Computed values

cubic perovskite SrNbO$_3$, under an applied pressure of 15 GPa / r2SCAN / volume: 12 Å³/atom; vs experiment: SrNbO3 (Pnma) at ambient pressure: volume 13.07 Å³/atom (diffraction)
Ru$_2$Si (P$\bar{6}$2m) / r2SCAN / volume: 13 Å³/atom
YSc$_3$InN$_5$ (Imm2) / BEEF-vdW / volume: 13 Å³/atom
CuAlSe2 (Fdd2) / PET-OMAD-S (machine-learned potential) / volume: 21 Å³/atom; vs experiment: CuAlSe2 (I-42d): volume 21.54 Å³/atom (diffraction)
Ba$_4$O$_2$TeSe (Amm2) / MACE-MPA-0 (machine-learned potential) / volume: 33 Å³/atom
disilver selenide (Ag$_2$Se) (Pn$\bar{3}$m) / PBEsol / volume: 29 Å³/atom; vs experiment: Ag2Se (P212121): volume 19.80 Å³/atom (diffraction)
2H-tantalum disulphide, -1.2% [1$\bar{1}$00] uniaxial strain / optB88-vdW / volume: 19 Å³/atom; vs experiment: unstrained TaS2 (P63/mmc): volume 19.18 Å³/atom (diffraction)
ordered Mg$_{0.4}$Zn$_{0.6}$S$_{0.2}$Se$_{0.8}$ (R3m) / r2SCAN / volume: 23 Å³/atom
C$_4$H$_{10}$F$_4$PbS$_2$ (P2$_1$/c) / LDA / volume: 10 Å³/atom
layered perovskite distrontium titanate / CHGNet 0.3.0 (machine-learned potential) / volume: 14 Å³/atom; vs experiment: volume 13.58 Å³/atom (diffraction)
ZnSbAs (P3m1), -3% (0001) biaxial strain / r2SCAN / volume: 21 Å³/atom
Au$_2$CdSiS$_3$Te (Cm) / PBEsol / volume: 23 Å³/atom
NbW2S3Te3 (Cm), +2.4% biaxial strain in the (100) plane / rVV10 / volume: 24 Å³/atom
V$_7$Ir (Im$\bar{3}$m) / r²SCAN+SOC / volume: 13 Å³/atom
UIrGe2 (Immm) / LDA / volume: 18 Å³/atom
ordered ZnTe$_{0.4}$S$_{0.2}$Se$_{0.4}$ (P1), ordering with P1 symmetry, 50% of pairs unlike / PET-OMAD-S (machine-learned potential) / volume: 24 Å³/atom
SnPb2O4 (Pmc21) / PBEsol / volume: 18 Å³/atom
B$_5$N$_3$As$_2$ (Cm) / SOGGA / volume: 9 Å³/atom
PtCuAl$_6$ (P4/mmm), under an applied pressure of 6 GPa / EAM (force field) / volume: 15 Å³/atom
ordered CaI$_{1.5}$Br$_{0.5}$ (P$\bar{3}$m1) / r²SCAN-L / volume: 35 Å³/atom
LaRuZn (P-62m) / SevenNet-0 (machine-learned potential) / volume: 21 Å³/atom
VMnFeMg (P4/nmm) / PBEsol (remark: doubtful) / volume: 13 Å³/atom
ScAgTiSe4 (Imma, No. 74) / PBEsol / volume: 23 Å³/atom
Ag$_2$PbVO$_4$ (P$\bar{6}$m2) / r2SCAN / volume: 16 Å³/atom
In2Al3BN6 (R3) / PBEsol / volume: 12 Å³/atom
IrRh7 (Fm-3m) / HSE12 / volume: 13 Å³/atom
CrPb (P21) / MACE-MPA-0 (machine-learned potential) (remark: doubtful) / volume: 22 Å³/atom
Cs$_2$ZrClBr$_5$ (I4mm) / HSE06 / volume: 38 Å³/atom
Bi2Te3 (Fdd2), -2% biaxial strain in the (100) plane / PBEsol / volume: 34 Å³/atom; vs experiment: unstrained Bi2Te3 (R-3m): volume 33.87 Å³/atom (diffraction)
fcc palladium / GFN1-xTB (tight binding) / volume: 16 Å³/atom; vs experiment: volume 14.75 Å³/atom (diffraction)
TiCu$_3$ (Pm$\bar{3}$m) / r²SCAN+rVV10 / volume: 13 Å³/atom
Ag$_{12}$AuIn$_3$ (P4/mmm) / SevenNet-l3i5 (machine-learned potential) / volume: 19 Å³/atom